Simulation summary

Formula & Space group & System & experiment & Theory & Remark & Result \\
\hline
monoclinic Na$_2$BeGeSe$_2$S$_2$ & C2, no. 5 & - & - & r²SCANh & doubtful: it includes the strain energy of another functional's geometry & energy of mixing from Na2BeGeSe4 and Na2BeGeS4 in the I-4 structure 4.098 meV/atom \\
tetragonal Mg$_3$TiIr$_4$ & P4/mmm, no. 123 & - & - & SevenNet-0 (machine-learned potential) & - & elastic constant C44 71.00 GPa; Poisson's ratio (Hill average) 0.369; longitudinal speed of sound in a polycrystal 4.381 km/s; transverse speed of sound in a polycrystal 1.997 km/s; elastic Debye temperature 269.6 K \\
rhombohedral Mg$_2$HgZn$_2$Se$_5$ & R3m, no. 160 & +2% uniaxial strain along [11-20] & - & LDA & - & calculated band gap 0.3 eV \\
orthorhombic thorium oxide difluoride & Pmmn, no. 59 & - & ThOF2 (phase not stated): density = 9.1 g/cm³ & HSE06 & - & density 9.421 g/cm³; mean distance to the nearest neighbour 2.380 Å; lattice constant a 3.875 Å; lattice constant b 4.698 Å; lattice constant c 5.539 Å; mean distance from the O site to its 16 nearest neighbours 2.873 Å \\
L12 TaRh$_3$ & Pm$\bar{3}$m, no. 221 & -1.2% uniaxial strain along [001] & - & WC & - & density of states within about 0.2 eV of the Fermi level 0.528 states/eV per atom; mean Fermi velocity 5.320 10⁵ m/s \\
D019 titanium trialuminide & - & - & TiAl3 (I4/mmm): density = 3.4 g/cm³ & r²SCAN & - & lattice constant a 5.530 Å; lattice constant c 4.712 Å; density 3.427 g/cm³; mean distance to the nearest neighbour 2.763 Å \\
Ca2AsPS6 & R3 & - & - & vdW-DF3-opt2 & - & calculated band gap 2.1 eV \\
monoclinic K$_4$CaSnSe$_2$Te$_2$ & Pm, no. 6 & on the lattice of K4SnPbSe2Te2 & - & r²SCAN & - & lowest optical phonon at the zone centre (negative if imaginary) 27.29 cm⁻¹; mean electronic relative permittivity 4.135; long-wavelength refractive index (mean over directions) 2.033 \\
hexagonal CaAu$_3$SnGe & P$\bar{6}$m2, no. 187 & - & - & PBEsol & - & density 10.60 g/cm³; mean distance to the nearest neighbour 2.831 Å; lattice constant a 5.900 Å; lattice constant c 4.272 Å; mean distance from the Au site to its 8 nearest neighbours 2.841 Å \\
hexagonal GaAl$_2$N$_3$ & P6$_3$mc, no. 186 & - & GaAl2N3 (alloy, P63mc): band gap = 4.87 eV (film, optical transmittance and reflectance) & SCAN+rVV10 & - & calculated smallest direct gap 3.691 eV \\
tetragonal Ni$_2$AuZn$_3$ & P4/mmm, no. 123 & on the lattice of Ni2AuCu3 & - & r²SCAN & without LO-TO splitting & highest zone-center phonon frequency 265 cm⁻¹ \\
tetragonal diplatinum silicide & I4/mmm, no. 139 & - & formation enthalpy = -213.4 kJ/mol & r²SCAN+rVV10 & - & formation energy -0.8 eV per atom \\
RbO2Cl & Cmcm & on the lattice of CsO2Cl & - & AM05 & - & calculated band gap 2.6 eV \\
orthorhombic Zn$_2$SSe & Pmn2$_1$, no. 31 & - & - & r²SCANh & - & calculated smallest direct gap 2.776 eV \\
trigonal HgSnGaF$_6$ & P3, no. 143 & - & - & r²SCAN+rVV10 & without LO-TO splitting & highest zone-center phonon frequency 536 cm⁻¹ \\
monoclinic BaSrGe$_4$Sb$_4$ & P2/m, no. 10 & - & - & r²SCAN & doubtful: it includes the strain energy of another functional's geometry & formation energy -0.3 eV per atom \\
trigonal SrBaCu$_2$As$_2$ & P$\bar{3}$m1, no. 164 & - & - & BEEF-vdW & - & volume 25 Å³ per atom \\
monoclinic TiRhZn & C2/c, no. 15 & - & - & PBEsol & without LO-TO splitting & highest zone-center phonon frequency 286 cm⁻¹ \\
rhombohedral CsBiSTe & R3m, no. 160 & - & - & r²SCAN & - & formation energy -0.8 eV per atom \\
trigonal CuIr$_2$ & P$\bar{3}$m1, no. 164 & - & - & PBEsol & - & density of states within about 0.2 eV of the Fermi level 0.726 states/eV per atom; mean Fermi velocity 5.634 10⁵ m/s; shear modulus (Hill average) 151.8 GPa; Young's modulus (Hill average) 389.4 GPa; elastic constant C11 595.5 GPa; elastic constant C12 190.6 GPa \\
Cs2SeN2 & R-3m & - & - & PET-MAD-S 1.6+D3(BJ) (machine-learned potential) & - & formation energy -0.8 eV per atom \\
TiTa2Nb3C3 & R3 & - & - & HSE06 & - & formation energy -0.7 eV per atom \\
orthorhombic PtCu & Pmmn, no. 59 & - & - & PBEsol & - & bulk modulus 224 GPa \\
triclinic TaMoW$_8$ & P$\bar{1}$, no. 2 & - & - & PET-MAD-S 1.6 (machine-learned potential) & - & lowest optical phonon at the zone centre (negative if imaginary) 120.7 cm⁻¹ \\